{"formula": "lead tin oxide (Pb₃SnO)", "sg": "Pm-3m, No. 221", "xc": "DFT-PBEsol", "remark": "doubtful", "density of states within about 0.2 eV of the Fermi level [states/eV per atom]": 0.211}
{"formula": "tetragonal BaTiO3", "sg": "P4mm", "xc": "DFT-PBEsol", "volume [Å³/atom]": 13, "observed": "volume 12.86 Å³/atom (diffraction)"}
{"formula": "ruthenium niobium oxide (RuNbO₄)", "sg": "P2₁/c, No. 14", "xc": "DFT-PBEsol", "lattice constant a [Å]": 4.931, "lattice constant b [Å]": 4.918, "lattice constant c [Å]": 4.948, "density [g/cm³]": 7.140, "mean distance to the nearest neighbour [Å]": 2.010, "β of the conventional cell [°]": 90.03}
{"formula": "Ge₂In₂O₅", "sg": "P-3m1, No. 164", "case": "lattice fixed to that of Ge₂Ga₂O₅", "xc": "DFT (LDA)", "computed band gap [eV]": 0.6}
{"formula": "VCrCl6", "case": "sheet, +1% uniaxial strain in its plane, at right angles to a shortest lattice vector", "xc": "DFT-PBEsol", "remark": "doubtful: the cells may differ in a second way, such as a distortion that only some of them made, so their differences needn't come from the stated change", "mean distance to the nearest neighbour [Å]": 2.329, "height between the outermost atoms [Å]": 2.686, "shortest distance from Cl to its first shell of neighbours [Å]": 2.325, "longest distance from Cl to its first shell of neighbours [Å]": 2.367, "transverse strain in the plane [%]": 0.043}
{"formula": "cubic GeTe", "sg": "Fm-3m, No. 225", "xc": "rev-vdW-DF2", "shear modulus (Hill average) [GPa]": 39.40, "Young's modulus (Hill average) [GPa]": 92.61, "elastic constant C11 [GPa]": 142.9, "elastic constant C12 [GPa]": -0.13, "elastic constant C44 [GPa]": 25.83, "observed": "GeTe (R3m): shear modulus 20 GPa (resonant ultrasound spectroscopy at room temperature); GeTe (rhombohedral, R3m): Young's modulus 58.5 GPa (ceramic, 300 K, derived from ultrasonic sound velocities)"}
{"formula": "Bi4Sb2Te9", "sg": "C2/m", "case": "-1.5% uniaxial strain along [010]", "xc": "B3LYP", "computed band gap [eV]": 0.7}
{"formula": "strontium titanium cobalt oxide (Sr₂TiCoO₆)", "sg": "P4/mmm, No. 123", "case": "+1.5% [001] uniaxial strain", "xc": "DFT (LDA)", "remark": "doubtful: the k-mesh, or the interpolation on it, may be too coarse", "largest spin moment on one atom [μB]": 1.256}